First-principles data

[DFT-r2SCAN] trigonal NaB2AsO6 in P-31c, #163: magnetization M = 0.00 μB/atom
[r²SCAN+rVV10] hexagonal La2Os2I in P63/mmc, #194 (remark: the magnetic order is undecided): magnetization M = 0.00 μB/atom
[r²SCAN+U] monoclinic NaCrF4 in C2, #5: volume = 12.3 Å^3/atom [measured: NaCrF4 (P21/c): volume 12.66 Å³/atom (diffraction)]
[DFT-r2SCAN] orthorhombic Li2MnOS in Pmma, #51: volume = 12.2 Å^3/atom
[DFT-PBEsol] Heusler Ni2VSn: maximum atomic magnetic moment μ_max = 0.84 μB, saturation magnetic polarisation J_s = 0.00 T, abs(P(E_F)) = 0.0 %, ferromagnetic stabilization energy relative to the lowest competing magnetic order = -6 meV per magnetic atom
[DFT-r2SCAN] rhombohedral PbCdS2 in R-3m, #166: volumetric mass density = 6.82 g/cm³, E_compound − E_competing phases = 56 meV atom⁻¹
[r²SCANh] triclinic CaCdB2O5 in P1, #1: magnetization M = 0.00 μB/atom
[r²SCAN+rVV10] cubic WOsSi in F-43m, #216: bulk modulus B = 262 GPa
[r²SCAN+rVV10] trigonal Si16Sb2As36Te9 in P-3, #147, treated as non-magnetic: computed minimum vertical gap between the valence and conduction bands = 0.21 eV
[DFT-HSE06] LBO (lithium triborate) in Pna21, #33: enthalpy of formation = -2.52 eV per atom [measured: formation enthalpy -1113.7 kcal/mol for Li2B6O10 (polycrystal, 298 K, solution calorimetry)]
[r²SCAN+U] triclinic CdNiF5 in P-1, #2: enthalpy of formation = -2.11 eV per atom
[DFT-r2SCAN] hexagonal YAuTl in P-62m, #189: G = 37 GPa, elastic modulus = 98 GPa
[DFT-PBE] monoclinic Li5MnO4 in C2/m, #12: enthalpy of formation = -1.85 eV per atom
[DFT-PBEsol] monoclinic Cu(OH)F (copper hydroxyfluoride) in P21, #4: W (frontier d band) = 1.42 eV, dominant hopping parameter t for the frontier d bands = 0.143 eV, dimensionality of the strong-hopping network = 2, energy spread of the frontier d-orbital levels = 0.00 eV
[r²SCAN+rVV10] rhombohedral Bi2CdMnO6 in R3, #146: magnetization M = 0.00 μB/atom
[r²SCAN+U] rhombohedral VO (vanadium monoxide) in R-3m, #166: enthalpy of formation = -2.09 eV per atom [measured: VO (Fm-3m): formation enthalpy -100 kcal/mol, or -2.17 eV/atom (298 K)]
[r²SCAN+U] MgAlCrO4 spinel in Imma, #74: enthalpy of formation = -2.95 eV per atom
[DFT-r2SCAN] orthorhombic NaAlGeO4 in Pnma, #62, treated as non-magnetic: volume = 9.3 Å^3/atom
[r²SCAN+rVV10] chalcopyrite MgSnAs2: volumetric mass density = 4.44 g/cm³, E_coh = 3.25 eV per atom
[HSEsol] trigonal TlBaPO4 in P-3m1, #164: computed band gap = 4.96 eV
[DFT-PBEsol] orthorhombic MoN (molybdenum mononitride) in Pnma, #62: volumetric mass density = 9.23 g/cm³, electronic DOS g(E_F) = 0.45 per eV per atom [measured: MoN (hexagonal): density 9.18 g/cm³ (theoretical (full) density)]
[DFT-r2SCAN] CrSbO4 in I41md: volumetric mass density = 6.09 g/cm³, E_compound − E_competing phases = -113 meV atom⁻¹, E_coh = 4.85 eV per atom
[DFT-r2SCAN] orthorhombic TbNi2Al5 in Immm, #71: volumetric mass density = 5.29 g/cm³, E_compound − E_competing phases = 9 meV atom⁻¹, electronic DOS g(E_F) = 0.29 per eV per atom
[r²SCAN+U] NiNbF6 in P-1: volume = 13.3 Å^3/atom